Within GGA-PBEsol, SnSeS (P4/mbm) (on the lattice of PbSeS) is found to have a computed band gap of 0.0 eV. In the lab, SnSeS (alloy, P-3m1) shows a band gap of 1.59 eV (nanostructure, diffuse reflectance). Within N12-SX, CaPb2Te3 (P-3m1) (on the lattice of SrPb2Te3) is found to have a computed smallest direct gap of 1.722 eV.